Simulation summary

When GeIn2Te4 (I-4m2) (at 2 GPa) is calculated with MACE-MPA-0 (machine-learned potential), the cell volume per atom is 29.8 Å^3/atom.
We ran GGA-PBE on ordered Mg0.75Zn0.25Se (P3m1) and found that its CBM effective mass is 0.16 mₑ.
We ran LDA (VWN) on Ag1 Cu2 Ti1 (F-43m) and found that its density of electronic states g(E) within roughly 0.2 eV on either side of the Fermi level is 0.875 states/eV per atom and its average Fermi velocity is 3.056 10⁵ m/s.
When NiMo (P4/mmm) is calculated with r²SCAN, the density of electronic states g(E) within roughly 0.2 eV on either side of the Fermi level is 1.017 states/eV per atom and the average Fermi velocity is 4.045 10⁵ m/s.
When ordered Ta1.5Nb0.5S5 (P4mm) (2 GPa) is calculated with GGA-PBE, the cell volume per atom is 33.1 Å^3/atom.
When GaAl2BN4 (Pmm2) is calculated with MACE-MPA-0 (machine-learned potential), the formation energy per atom is -0.94 eV/atom.
We ran PET-MAD-S 1.6 (machine-learned potential) on Se8 Si1 Ti3 (C2/m) and found that its cell volume per atom is 21.7 Å^3/atom.
When Al1 Bi1 O4 (P3221) is calculated with GGA-PBE, the cell volume per atom is 16.7 Å^3/atom.
When Fe6 Mn1 Pt1 (P4/mmm) is calculated with GGA-PBEsol, the cell volume per atom is 11.6 Å^3/atom.
We ran RPBE on MgCd2ZnO4 (Pm) (+1.8% shear strain between [100] and [010]) and found that its E_strain is 0.419 meV per atom and its shear stress component is 0.494 GPa.
We ran GGA-PBEsol on SiSn (R3m) and found that its calculated minimum direct energy gap is 0.368 eV.
When Mo1 P1 (P-6m2) (under uniaxial strain of -1.6% in the [0001] direction) is calculated with LDA, the mean lateral strain ε_lat is 0.546 %.
We ran PBE0@PBE on an isolated sheet of In1 S1 and found that its calculated minimum direct energy gap is 3.919 eV.
When PdCrO2 (C2/m) (+3% biaxial strain in the (001) plane) is calculated with GGA-PBE, the density of electronic states g(E) within roughly 0.4 eV on either side of the Fermi level is 0.310 states/eV per atom, the highest spin moment of any atom is 2.692 μB, the E_strain is 14.24 meV per atom and the avg. in-plane stress (+ = tension) is 6.681 GPa. Experimentally, unstrained PdCrO2 (delafossite, R-3m) has an ordered moment of 2.2 μB (single crystal, for Cr, 2 K, single-crystal neutron diffraction).
We ran PBEsol+U on a sheet of NiI2 (remark: not the ground state) and found that its highest spin moment of any atom is 1.482 μB.
When Ba1 Ca1 O6 Sn2 (P4/mmm) is calculated with GGA-PBE, the calculated minimum direct energy gap is 1.640 eV.